DFT results

[hybrid DFT (HSE06)] Se3 Ta2 in #11, [100] axis strained by +1.5%, remaining dimensions unchanged: calculated band gap = 0.00 eV
[HSE12s] Au1 Pd4 in #139: calculated band gap = 0.00 eV
[DFT-PBEsol] ordered Sn3Te0.5Se0.5 in #25, (010) in-plane biaxial strain of -0.8%: longest distance from Sn to its first shell of neighbours = 3.101 Å, strain normal to the (010) plane = 0.333 %
[DFT (r2SCAN)] Cd1 Ga1 Mg1 Ti1 in #47: density of states within about 0.2 eV of the Fermi level = 0.446 states/eV per atom, mean Fermi velocity = 4.498 10⁵ m/s
[DFT (r2SCAN)] HfSnPt2S8 in C2/m: volume = 21.7 Å³ per atom
[mBEEF] Mn4 Pb1 Se2 Te3 in #119: largest spin moment on one atom = 4.516 μB
[hybrid DFT (HSE06)] Au1 O1 S1 Y1 in #67, +2% equibiaxial strain in (001), other strain components zero (remark: doubtful): hole mass (harmonic mean over directions) = 0.352 m_e
[v2-sregTM] C3 Si1 Ta1 V1 in #156, -0.5% [1-100] uniaxial strain: calculated band gap = 0.00 eV
[DFT-PBEsol] KNi2S2 in I4/mmm: volume = 17.2 Å³ per atom [lab value: volume 18.44 Å³/atom (diffraction)]
[DFT (r2SCAN)] alpha-CV2, +1% [100] uniaxial strain: density of states within about 0.4 eV of the Fermi level = 0.596 states/eV per atom, energy relative to the unstrained cell = 1.146 meV/atom, uniaxial stress, positive in tension = 3.423 GPa
[SCAN] Al1 Sb1: hole mass (harmonic mean over directions) = 0.188 m_e [lab value: hole mass 0.4 m_e (mean value)]
[r²SCAN+rVV10] Ge5 Te6 in #166, (0001) in-plane biaxial strain of -1%: density of states within about 0.4 eV of the Fermi level = 0.441 states/eV per atom, energy relative to the unstrained cell = 1.219 meV/atom, mean in-plane stress, positive in tension = -0.849 GPa
[HISS] ordered Pb4CdSe0.5S2.5Te2 in #8: calculated smallest direct gap = 1.124 eV
[SevenNet-0 (machine-learned potential)] Cu1 F6 Mg1 in #12 (remark: doubtful: it relaxed to a cell whose proportions differ from the given one's by over 8%): bulk modulus = 24 GPa
[DFT-PBEsol] MnBSbO in Pmc21: formation energy = -0.49 eV per atom
[DFT (r2SCAN)] Fe3 Mn2 Ni3 in #166 (remark: doubtful): formation energy = 0.03 eV per atom